{"formula": "Ga7Te10", "sg": "R32", "case": "(11-20) surface", "xc": "r2SCAN+rVV10", "surface energy per unit area [J/m2]": 0.31}
{"formula": "cubic NdPd₃S₄", "sg": "Pm3̄n, no. 223", "xc": "DFT-r2SCAN", "bulk modulus K [GPa]": 112}
{"formula": "cubic ordered Hf₀.₅Zr₀.₅Ru", "sg": "Fm3̄m, no. 225", "xc": "DFT-r2SCAN", "bulk modulus K [GPa]": 202}
{"formula": "Pa2VS6", "sg": "C2/m", "xc": "r2SCAN+rVV10", "maximum local magnetic moment [μB]": 2.05, "spontaneous magnetization [T]": 0.00, "energy of the lowest non-ferromagnetic order relative to the ferromagnetic state [meV per magnetic atom]": -32}
{"formula": "Na4SiO4", "sg": "P-1", "xc": "r2SCAN+rVV10", "cell volume per atom [Å³ per atom]": 12.5, "experiment": "volume = 12.71 Å³/atom (diffraction)"}
{"formula": "orthorhombic HfP₄O₁₂", "sg": "Pbcn, no. 60", "xc": "DFT-r2SCAN", "bulk modulus K [GPa]": 12}
{"formula": "hexagonal SrAu₅", "sg": "P6/mmm, no. 191", "xc": "DFT-r2SCAN", "bulk modulus K [GPa]": 103}
{"formula": "ZrTi7V16O32", "sg": "I-42m", "xc": "r2SCAN+U", "bulk modulus K [GPa]": 179}
{"formula": "Co2Al", "sg": "P4/mmm", "xc": "DFT-r2SCAN", "cell volume per atom [Å³ per atom]": 11.4}
{"formula": "TlBiTe2", "sg": "R-3m", "case": "neutral Bi vacancy", "xc": "DFT-r2SCAN", "net moment change per monovacancy (ΔM_vac) [μB]": 0.94}
{"formula": "orthorhombic NdNiGa₄", "sg": "Cmcm, no. 63", "xc": "DFT-r2SCAN", "cell volume per atom [Å³ per atom]": 17.6}
{"formula": "Bi3Nb12WO36", "sg": "P1", "xc": "DFT-r2SCAN", "remark": "the magnetic order is undecided", "magnetization M [μB per atom]": 0.06}
{"formula": "hexagonal Zr₂Mo₃Ir", "sg": "P6₃/mmc, no. 194", "xc": "DFT-r2SCAN", "bulk modulus K [GPa]": 214}
{"formula": "breathing pyrochlore CuGaCr₄S₈", "xc": "DFT-r2SCAN", "remark": "with most of the surface rearranged", "elongation of the equilibrium morphology": 1, "flatness of the crystal's equilibrium form": 1, "average surface energy of the equilibrium crystal shape [J/m2]": 0.72, "formation energy of a 5 nm nanoparticle [eV/atom]": -0.892, "particle sphericity from the Wulff construction": 0.912}
{"formula": "monoclinic Lu₂O₃", "sg": "C2/m, no. 12", "case": "interstitial Zn atom (Znᵢ)", "xc": "r2SCAN, against HSE06's band edges", "donor level below the CBM [eV]": 1.51, "energy separation between the deepest defect level and the nearest band edge [eV]": 1.51}
{"formula": "monoclinic Sb₃AsTe₆", "sg": "P2₁/m, no. 11", "xc": "DFT-HSE06", "calculated minimum direct band gap [eV]": 0.47}
{"formula": "orthorhombic Ni₅Pd₂(130)", "sg": "Ibam, no. 72", "xc": "DFT-r2SCAN", "surface energy per unit area [J/m2]": 1.74}
{"formula": "tetragonal Ta₅GaSn₂(110)", "sg": "I4/mcm, no. 140", "xc": "DFT-r2SCAN", "energy of hydrogen adsorption with the regularized-restored SCAN (r²SCAN) functional [eV]": -1.211}
{"formula": "tetragonal La₄ThBi₅", "sg": "I4/m, no. 87", "xc": "r2SCAN+rVV10", "cell volume per atom [Å³ per atom]": 35.7}
{"formula": "MAX-phase Ti₂GaN(101̄0)", "xc": "r2SCAN+rVV10", "E_vac − EF [eV]": 3.94}
{"formula": "tetragonal Pd₃Ag", "sg": "I4/mmm, no. 139", "xc": "DFT-r2SCAN", "remark": "the magnetic order is undecided", "magnetization M [μB per atom]": 0.18}
{"formula": "tetragonal Hf₂SiAs₃", "sg": "P4̄m2, no. 115", "xc": "DFT-r2SCAN", "bulk modulus K [GPa]": 124}
{"formula": "cubic Sc₃Cu₃Sb₄(411)", "sg": "I4̄3d, no. 220", "xc": "DFT-r2SCAN", "surface energy per unit area [J/m2]": 0.93}
{"formula": "rhombohedral YBiTe₃", "sg": "R3m, no. 160", "xc": "DFT-HSE06", "calculated minimum direct band gap [eV]": 1.32, "calculated fundamental gap including spin–orbit effects [eV]": 0.00}